When AuCsPSeS₂ in C2/m, #12 is calculated with r2SCAN+rVV10 (remark: without LO-TO splitting), the highest Γ-point phonon frequency is 535 1/cm. We ran r2SCAN+rVV10 on C₆H₁₆Br₄Cu₂N₂ in P2₁/c, #14 (remark: without LO-TO splitting) and found that its highest Γ-point phonon frequency is 3194 1/cm. We ran r2SCAN on Zn₃AgF₈ in Cm, #8 (remark: has imaginary modes; without LO-TO splitting) and found that its highest Γ-point phonon frequency is 526 1/cm. We ran r2SCAN+rVV10 on CmHBr₂ in P6₃/mmc, #194 (remark: without LO-TO splitting) and found that its highest Γ-point phonon frequency is 1114 1/cm. We ran r2SCAN on ZnCdMg₂S₄ in I4̄2m, #121 (remark: without LO-TO splitting) and found that its highest Γ-point phonon frequency is 348 1/cm. We ran r2SCAN+rVV10 on NaB₃H₈ in Pmn2₁, #31 (remark: without LO-TO splitting) and found that its highest Γ-point phonon frequency is 2545 1/cm. We ran r2SCAN+U on Fe₃O₁₆P₂ in C2/m, #12 (remark: without LO-TO splitting) and found that its highest Γ-point phonon frequency is 1361 1/cm. When CuLaTe₂ in P2₁/c, #14 is calculated with r2SCAN+rVV10 (remark: without LO-TO splitting), the highest Γ-point phonon frequency is 156 1/cm. We ran r2SCAN+rVV10 on SnCa₄Se₅ in C2/m, #12 (remark: without LO-TO splitting) and found that its highest Γ-point phonon frequency is 228 1/cm. We ran r2SCAN on Bi₃TlF₁₀ in Fm3̄m, #225 (remark: without LO-TO splitting) and found that its highest Γ-point phonon frequency is 456 1/cm. We ran r2SCAN on Ba₇IrB₆O₁₈ in R3̄, #148 (remark: without LO-TO splitting) and found that its highest Γ-point phonon frequency is 1327 1/cm. We ran r2SCAN on KMnP in P4/nmm (remark: without LO-TO splitting) and found that its highest Γ-point phonon frequency is 292 1/cm. When ZrSiS in P4/nmm, #129 is calculated with r2SCAN (remark: without LO-TO splitting), the highest Γ-point phonon frequency is 345 1/cm. Experiment gives it a highest zone-centre phonon of 347 cm⁻¹ (tetragonal PbFCl-type, single crystal, 300 K, Raman spectroscopy). We ran r2SCAN+U on K2CoCr4O14·2H2O in P-1 (remark: without LO-TO splitting) and found that its highest Γ-point phonon frequency is 3570 1/cm. When AlCoAg₂F₇ in P1̄, #2 is calculated with r2SCAN+U (remark: without LO-TO splitting), the highest Γ-point phonon frequency is 617 1/cm. When Se₂O₅ in P2₁/c, #14 is calculated with r2SCAN+rVV10 (remark: without LO-TO splitting), the highest Γ-point phonon frequency is 1002 1/cm. When α-BaZr(PO4)2 in C2/m is calculated with r2SCAN (remark: without LO-TO splitting), the highest Γ-point phonon frequency is 1191 1/cm. When Zn₂SeO₇Te in P2₁, #4 is calculated with r2SCAN (remark: without LO-TO splitting), the highest Γ-point phonon frequency is 884 1/cm. We ran r2SCAN on CuZnRhF6 in P42nm (remark: without LO-TO splitting) and found that its highest Γ-point phonon frequency is 517 1/cm. We ran r2SCAN on BeLuLa₃S₇ in P6₃, #173 (remark: without LO-TO splitting) and found that its highest Γ-point phonon frequency is 474 1/cm. We ran r2SCAN on zeolite Li-ABW (LiAlSiO₄·H₂O) (remark: without LO-TO splitting) and found that its highest Γ-point phonon frequency is 3679 1/cm. We ran r2SCAN on ErSF in P4/nmm, #129 (remark: without LO-TO splitting) and found that its highest Γ-point phonon frequency is 378 1/cm. When ScTi2VO6 in P1 is calculated with r2SCAN+U (remark: without LO-TO splitting), the highest Γ-point phonon frequency is 653 1/cm. When CaMnTiP₃O₁₂ in Cc, #9 is calculated with r2SCAN+U (remark: without LO-TO splitting), the highest Γ-point phonon frequency is 1197 1/cm.